First-principles data

We ran LDA on Sn₂SSe (space group Pmn2₁, no. 31) (at p = 1.5 GPa) (remark: without LO-TO splitting) and found that its top optical phonon is 250 cm-1.

When the indium gallium aluminum phosphide InGaAlP₃ (space group P3m1, no. 156) (uniaxially strained by -1.5% along [1-100]) is calculated with GFN1-xTB (tight binding) (remark: without LO-TO splitting), the top optical phonon is 390 cm-1.

We ran Stillinger-Weber (force field) on CdZn5S4Se2 (space group P3m1) (remark: without LO-TO splitting) and found that its top optical phonon is 455 cm-1.

When TiSiO4 (space group I-4) is calculated with PBE+U (remark: without LO-TO splitting), the top optical phonon is 989 cm-1.

When SnMg (space group Fm-3m) is calculated with LDA (remark: without LO-TO splitting), the top optical phonon is 210 cm-1.

When ZnSiN₂ (space group R3m, no. 160) is calculated with PET-OMAD-S (machine-learned potential) (remark: without LO-TO splitting), the top optical phonon is 1005 cm-1.

When 2H-CuAlO2 (space group P63/mmc) (-4.5% uniaxial strain along [0001]) is calculated with CHGNet 0.3.0 (machine-learned potential) (remark: without LO-TO splitting), the top optical phonon is 814 cm-1. As measured, unstrained CuAlO2 (delafossite, R-3m) has a highest zone-centre phonon of 767 cm⁻¹ (powder, Raman spectroscopy).

We ran SevenNet-0 (machine-learned potential) on the tungsten hafnium silicide WHfSi₂ (space group Pmc2₁, no. 26) (remark: without LO-TO splitting) and found that its top optical phonon is 405 cm-1.